r2SCAN+U and HSE06 predicts that CaLaFeMoO6 [Pc] has an elastic constant (C11) of 271 GPa, an elastic constant (C12) of 151 GPa, an elastic constant (C13) of 121 GPa, an elastic constant (C22) of 263 GPa, an elastic constant (C23) of 120 GPa and an elastic constant (C33) of 295 GPa.
r2SCAN meta-GGA predicts that zincblende boron phosphide has an elastic constant (C11) of 361 GPa, an elastic constant (C12) of 74.0 GPa and an elastic constant (C44) of 197 GPa. Measurements on BP (F-43m) find a C11 of 354 GPa (single crystal, picosecond interferometry at room temperature), a C12 of 100 GPa (293 K) and a C44 of 160 GPa (293 K).
r2SCAN meta-GGA predicts that B2CS [I-42d] has an elastic constant (C11) of 474 GPa, an elastic constant (C12) of 72.7 GPa, an elastic constant (C13) of 98.8 GPa, an elastic constant (C33) of 494 GPa, an elastic constant (C44) of 251 GPa and an elastic constant (C66) of 237 GPa.
r2SCAN meta-GGA gives ordered ZnSn0.5Si0.5N2 [Pmn2_1] an elastic constant (C11) of 333 GPa, an elastic constant (C12) of 127 GPa, an elastic constant (C13) of 94.5 GPa, an elastic constant (C22) of 305 GPa, an elastic constant (C23) of 98.9 GPa and an elastic constant (C33) of 361 GPa.